Computed values

Calculations on Sc2S3 (Immm, orthorhombic) with r2SCAN meta-GGA yield a volume of 21.6 Å³ per atom.

With HSE06 hybrid DFT, we obtain for In2AsP (P-4m2, tetragonal) a volume of 27.1 Å³ per atom.

Calculations on Cu2Ta4O11 (P21/m, monoclinic) with r²SCAN+U yield a volume of 12.3 Å³ per atom.

When Bi2TeSe2 (R-3m) is measured, the volume is 29.43 Å³/atom (diffraction). With r2SCAN meta-GGA, we obtain for skippenite (Bi2TeSe2) (R-3m, rhombohedral) a volume of 32.2 Å³ per atom.